Simulation summary

[PET-OMat-S (machine-learned potential)] Fe2Ni7 [P-62m]: minimum optical phonon frequency ω_min at the Γ point (imaginary modes negative) = 46.97 1/cm
[HSE06 hybrid DFT] CdZrF6 [P-31c]: atomic volume = 17 Å^3/atom
[HISS] FeCo2B4 [Immm]: N(E) within ~0.2 eV of E_F = 0.132 states/eV per atom, spin polarization near E_F = 5.55 %, largest local spin magnetic moment μ_spin = 2.873 μB
[r2SCAN meta-GGA] Ti2WSn [Cmcm], +1.5% shear strain between [010] and [001]: N(E) within ~0.2 eV of E_F = 0.341 states/eV per atom, elastic strain energy = 0.789 meV per atom, shear stress σ_s = 0.919 GPa
[HSE06 hybrid DFT] SbAlPAs [R3m]: calculated E_gap = 0.0 eV
[rev-vdW-DF2] Hf3Br2Cl4 [P3m1], -0.75% biaxial strain in the (0001) plane: reciprocal of the direction-averaged inverse hole effective mass = 0.546 m_e, elastic strain energy = 1.510 meV per atom, average in-plane stress (tensile positive) = -1.280 GPa
[HSE03] SbOCl [P4/nmm], on the lattice of SbOBr: threshold energy for strong absorption (10 per micrometer) = 4.372 eV, reflectance (589 nm) = 17.20 %, index of refraction at 589 nm = 2.417, optical extinction coefficient at a wavelength of 589 nm = 0.000, index of refraction at 193 nm = 2.755, optical extinction coefficient at a wavelength of 193 nm = 2.097
[HSE06 hybrid DFT] Ti2Sn [P63/mmc], +1.2% biaxial strain in the (10-10) plane: elastic strain energy = 4.084 meV per atom, average in-plane stress (tensile positive) = 2.912 GPa
[WC] TiVFeCo [F-43m]: magnetic moment = 0.4 Bohr magnetons per atom
[r2SCAN meta-GGA] Co5Pd2Ni5 [C2/m], -3% biaxial strain in the (010) plane: longest Ni bond length in the first coordination shell = 2.643 angstrom, ε_⊥ (normal to the (010) plane) = 3.376 %
[HSE06 hybrid DFT] Y6MoO12 [R-3]: ΔE_f = -3.4 eV atom⁻¹
[HSE06 hybrid DFT] Ta3Co7MoAl [P3m1]: N(E) within ~0.4 eV of E_F = 0.466 states/eV per atom, spin polarization near E_F = 1.66 %, largest local spin magnetic moment μ_spin = 2.280 μB
[DFT (PBEsol)] Cu12Ga3Ge [Fmm2], +0.5% biaxial strain in the (100) plane: N(E) within ~0.4 eV of E_F = 0.301 states/eV per atom, elastic strain energy = 0.465 meV per atom, average in-plane stress (tensile positive) = 1.352 GPa
[r2SCAN+D3(BJ)] VSCl [C2/m], -2.4% uniaxial strain along [010]: unit-cell parameter a = 11.95 angstrom, unit-cell parameter b = 3.164 angstrom, lattice parameter c = 5.733 angstrom, ρ = 3.655 g cm⁻³, nearest-neighbor distance averaged over all atoms = 2.327 angstrom, distance from sulfur to the closest atom in its first coordination shell = 2.268 angstrom
[r2SCAN meta-GGA] LiAgScAlS4 [I-4]: reciprocal of the direction-averaged inverse hole effective mass = 1.968 m_e, Voigt–Reuss–Hill shear modulus = 15.54 GPa, polycrystalline Young's modulus (Hill) = 42.35 GPa, single-crystal elastic constant C11 = 64.90 GPa, single-crystal elastic constant C12 = 45.62 GPa
[DFT (PBEsol)] EuPo [Fm-3m]: ρ = 8.557 g cm⁻³, nearest-neighbor distance averaged over all atoms = 3.272 angstrom, unit-cell parameter a = 6.544 angstrom, mean distance d_avg of the 6 nearest atoms from the Eu site = 3.272 angstrom; vs measured: a = 6.72 Å